{"formula": "zinc-blende AlAs", "sg": "F-43m", "xc": "DFT-LDA", "atomic volume [Å³ per atom]": 22.6, "expt.": "volume 22.67 Å³/atom (diffraction)"}
{"formula": "Pb2Si4C5Ge", "sg": "Cm", "xc": "DFT-LDA", "remark": "doubtful: a reported test of magnetic order or of stability may not show what is said of it", "atomic volume [Å³ per atom]": 16.6}
{"formula": "HgTe (10-10)", "sg": "P3221", "case": "11.0 Å thick film", "xc": "PET-OMAD-S (machine-learned potential)", "specific surface energy [J/m2]": 0.25}
{"formula": "In2Ga3AlN6", "sg": "P3m1", "case": "neutral indium vacancy (site 1 of 2), 36-atom supercell, referenced to the pure elements", "xc": "DFT (r2SCAN)", "defect formation energy [eV]": 5.83}